Calculated properties

γ-InSe, two-dimensional crystal, layer count 1 by HSE06@PBE -> IP 6.44 eV
Na3BN2 (P2_1/c, monoclinic), neutral native B interstitial, 24-atom simulation cell, with respect to the elemental phases by MACE-MPA-0+D3(BJ) (machine-learned potential) -> energy of formation 2.23 eV
Co2PtPdSi4 (Pm, monoclinic), neutral antisite Si on the Pd sublattice, 32-atom simulation cell, with respect to the elemental phases by MACE-MPA-0 (machine-learned potential) -> energy of formation 1.89 eV
TiTaRu2Al2 (Pmm2), Co substituting for Ru (next to 4 Al and 4 Ti), 12.5% Co by PBEsol -> density of states within about 0.4 eV of the Fermi energy 0.564 states/eV per atom
B2 RuAl (Pm-3m, cubic) by PET-OMAD-S (machine-learned potential) -> cell volume per atom 13.2 A^3/atom; vs measured: volume = 13.39 Å³/atom (diffraction)
GeS2 (P4_2/nmc, tetragonal), two-dimensional crystal, 4-layer by PBE+D3(BJ) -> average nearest-neighbor distance 2.253 Å, thickness between the outermost atoms 19.21 Å, average spacing between adjacent layers 5.448 Å
HfZrO4 (P21/m), (010) surface, 3.6 Å film by PBE -> E_vac − E_CBM 2.43 eV
GeCSi3 (Cm, monoclinic) by PBE -> formation enthalpy 0.24 eV atom⁻¹
θ-Al2Cu by PBE -> theoretical electronic band gap 0.00 eV; vs measured: band gap = 0 eV (Al2Cu type, a metal, no gap)
InGaAlSb3 (Pm, monoclinic) by r²SCAN -> mean nearest-neighbour (NN) distance of antimony for a coordination number of 4 2.725 Å
OsRuAs4 (P2/m), neutral As vacancy (next to 1 As, 2 Os and 1 Ru), 24-atom cell by PBE -> theoretical widest band gap in the vicinity of the Fermi level 0.322 eV, theoretical E_gap (HOMO-LUMO) 0.000 eV
Ti2AlAs (Imm2, orthorhombic) by MACE-MPA-0 (machine-learned potential) (remark: without LO-TO splitting) -> maximum zone-center phonon frequency (no LO-TO splitting) 255 cm⁻¹
cubic SnO2(001) surface (Pa-3, cubic), 7.7 Å thick film by PBEsol -> E_vac − E_CBM 6.46 eV; vs measured: SnO2 (P42/mnm): electron affinity = 4.5 eV
GaS (P-6m2), sheet, 1 layer by LDA -> effective mass of electrons 0.49 m0
HgReO3 (Pm-3m) by AM05 -> density of states within about 0.4 eV of the Fermi energy 0.529 states/eV per atom
rock-salt CsI(001) surface, 15.3 Å thick film by HSE06@PBE -> theoretical smallest valence-to-conduction band gap at the same k-point 4.868 eV; vs measured: bulk CsI (Pm-3m): band gap = 6.2 eV